Computed values

In₃P₂As (P4̄m2) by r2SCAN meta-GGA -> calculated lowest direct bandgap 0.676 eV
fergusonite yttrium tantalate (C2/c) by HSE06 hybrid DFT -> calculated lowest direct bandgap 5.914 eV; vs measured: band gap 5.0 eV (transmittance)
In₄Al₃P₆Sb (Cm), +1.5% shear, axes [001] and [010] by DFT (PBEsol) -> calculated lowest direct bandgap 0.988 eV
SbGaF₆ (R3̄) by r2SCAN meta-GGA -> calculated lowest direct bandgap 4.617 eV
TiSiC₂ (P4̄m2), +1% [001] uniaxial strain by GW (G0W0@PBEsol) -> calculated lowest direct bandgap 0.760 eV
Ga₂SeS (R3m) by DFT-LDA -> calculated lowest direct bandgap 0.936 eV
PtSiS (Pca2₁), pressure: 15 GPa by r2SCAN0 -> calculated lowest direct bandgap 3.594 eV
CsNa₂Bi intermetallic (Pmmn), -0.5% [010] uniaxial strain by HSE12s -> calculated lowest direct bandgap 0.465 eV
Rb₂La₂SSe₃ (P3m1), at the lattice parameters of Cs₂La₂SSe₃ by DD-r2SCANH -> calculated lowest direct bandgap 4.229 eV
Rb₂BeO₂ (rubidium beryllium oxide) (I4/mmm) by evGW@r2SCAN -> calculated lowest direct bandgap 5.885 eV
zinc-blende aluminum arsenide, -1.5% [110] uniaxial strain by DFT-LDA -> calculated lowest direct bandgap 1.746 eV; vs measured: unstrained AlAs (zinc blende, F-43m): smallest direct gap 3.03 eV (300 K)
HfZr₃I₈ (hafnium zirconium iodide) (R3m) by rVV10 -> calculated lowest direct bandgap 0.481 eV
Cu₃TaS₂Te₂ (Cmm2), pressure: 4 GPa by DFT (PBEsol) -> calculated lowest direct bandgap 1.403 eV
ZnS (R3m), +3% biaxial strain in the (0001) plane by rVV10 -> calculated lowest direct bandgap 1.590 eV; vs measured: unstrained ZnS (sphalerite, F-43m): band gap 3.6 eV (at Γ)
Al₄N₃P (Cm), +0.75% shear, axes [010] and [100] by revTPSS -> calculated lowest direct bandgap 0.411 eV
GaScIn₂N₄ (gallium scandium indium nitride) (Cm), biaxially strained by -2% in the (100) plane by DD-r2SCANH -> calculated lowest direct bandgap 3.039 eV
CdGaAlSSe₃ (P1), biaxially strained by +2% in the (001) plane by HSE12 -> calculated lowest direct bandgap 3.165 eV, E_strain 2.723 meV atom⁻¹, mean in-plane normal stress in the tension-positive convention 0.840 GPa
TaRuAs (F-43m) by PBEsol+SOC -> calculated lowest direct bandgap 0.903 eV
K₂NaLiSe₂ (potassium sodium lithium selenide) (P4̄m2), at the lattice parameters of K₂NaLiS₂ by HSE06 hybrid DFT -> calculated lowest direct bandgap 3.924 eV
TiPt2S2Se4 (C2/m) by HSE06+D3(BJ) -> calculated lowest direct bandgap 0.548 eV, Voigt–Reuss–Hill shear modulus 32.86 GPa, E_Hill 81.64 GPa, Poisson's ratio νH in the Hill approximation 0.242
Cd₃Hg₂S₄Te (Imm2), biaxially strained by -3% in the (100) plane by HSE06 hybrid DFT -> calculated lowest direct bandgap 0.732 eV
ilmenite-type zinc metagermanate (R3̄) by HSE06 hybrid DFT -> calculated lowest direct bandgap 4.614 eV
In₃Al₂P₂Sb₃ (R3m), biaxially strained by -3% in the (0001) plane by PBEsol0 -> calculated lowest direct bandgap 0.972 eV, E_strain 21.63 meV atom⁻¹, mean in-plane normal stress in the tension-positive convention -4.276 GPa
Ge₂Si₃ (Cm) by DFT-LDA -> calculated lowest direct bandgap 0.760 eV